First-principles data

We ran HSE03 on orthorhombic PbTiO2S (Amm2) (at 12 GPa) and found that its calculated band gap is 1.15 eV.

We ran WC on tetragonal ordered KTa0.5Nb0.5O3 (P4/mmm) (at 8 GPa) and found that its calculated band gap is 1.67 eV. In the lab, KTa0.5Nb0.5O3 (alloy) at ambient pressure shows a band gap of 3.6 eV.

We ran WC on Ge3As4 (P-43m) and found that its calculated band gap is 0.00 eV.

We ran GGA-PBE on rhombohedral ordered In0.75Al0.25N (R3m) (remark: doubtful: the gap is so narrow that the bands may be crossed or inverted) and found that its calculated band gap is 0.03 eV.

We ran GGA-PBEsol on orthorhombic ordered W0.5Mo0.5O3 (Amm2) (remark: doubtful) and found that its calculated band gap is 1.21 eV.

When hexagonal TiSiC2 (P6_3mc) (-1% biaxial strain in the (0001) plane) is calculated with GW (G0W0@PBEsol), the calculated band gap is 1.39 eV.

When trigonal Y2S2Se (P-3m1) is calculated with RPBE, the calculated band gap is 1.57 eV.

When FeSi-type RuSi (P2_13) (+1.5% biaxial strain in the (001) plane) is calculated with GGA-PBE (remark: doubtful: the gap is so narrow that the bands may be crossed or inverted), the calculated band gap is 0.11 eV. Experimentally, unstrained RuSi (P213) has a band gap of 0.31 eV (activated resistivity).

We ran HSE06+D3(BJ) on trigonal Al3P2As (P3m1) and found that its calculated band gap is 2.03 eV.

When α-Fe2O3 is calculated with HSE03 (remark: doubtful: the run may have ended in a false, metastable or unconverged electronic or spin state), the calculated band gap is 2.80 eV. Experimentally, it has a band gap of 2.1 eV (300 K).

When monoclinic InGa3N2AsP (Cm) is calculated with GGA-PBEsol, the calculated band gap is 0.00 eV.

When a 2D sheet of WS2 (+0.5% uniaxial strain along a shortest lattice vector) is calculated with WC, the calculated band gap is 1.73 eV.

We ran HSE06@PBE on orthorhombic SnO (Cmc2_1) (at 4 GPa) and found that its calculated band gap is 1.67 eV. Experiment gives SnO (P4/nmm) at ambient pressure a band gap of 0.7 eV (indirect, approximate).

When YHfNO2 (Pmma) is calculated with HSE06@PBE, the calculated band gap is 2.19 eV.

When hexagonal Li3Cl2Br (P-6m2) is calculated with HSE06 hybrid DFT, the calculated band gap is 5.73 eV.

We ran HSEsol on trigonal Sc3C2F (P-3m1) (P-3m1 order with 33% unlike pairs) and found that its calculated band gap is 1.16 eV.

When cubic ordered Sn0.25Si0.75C (P-43m) (-2.4% uniaxial strain along [111]) is calculated with DFT-LDA, the calculated band gap is 1.65 eV.

We ran GW (G0W0@PBE) on trigonal WSSe (P-3m1) (+1.2% uniaxial strain along [1-100]) and found that its calculated band gap is 1.11 eV. When WSSe (P3m1) is measured, the optical gap is 1.9 eV (film, 1 layer, 0 K, photoluminescence).

We ran GGA-PBEsol on triclinic Zr7P4O8 (P-1) (+1% uniaxial strain along [010]) and found that its calculated band gap is 0.49 eV.

When GeSn3O4 (P4mm) (on the lattice of CdSn3O4) is calculated with rVV10, the calculated band gap is 0.97 eV.

We ran PBE0@PBE on ZrO2 (Pca21) (-1.5% biaxial strain in the (001) plane, other dimensions held) and found that its calculated band gap is 6.72 eV. In experiments on unstrained ZrO2 (P21/c), the band gap is 5.5 eV.

We ran rev-vdW-DF2 on monoclinic W2MoTiSi5 (Cm) and found that its calculated band gap is 0.00 eV.

We ran HSE06@PBE on trigonal ordered Cd0.5Zn0.5S0.5Se0.5 (P3m1) (-1% biaxial strain in the (0001) plane) and found that its calculated band gap is 2.00 eV. In the lab, Cd0.5Zn0.5S0.5Se0.5 (wurtzite, P63mc) shows a band gap of 2.45 eV (film, 300 K, optical transmission).

When antifluorite K2ReCl6 (Fm-3m) is calculated with HSE06@PBE (remark: not the ground state), the calculated band gap is 2.75 eV.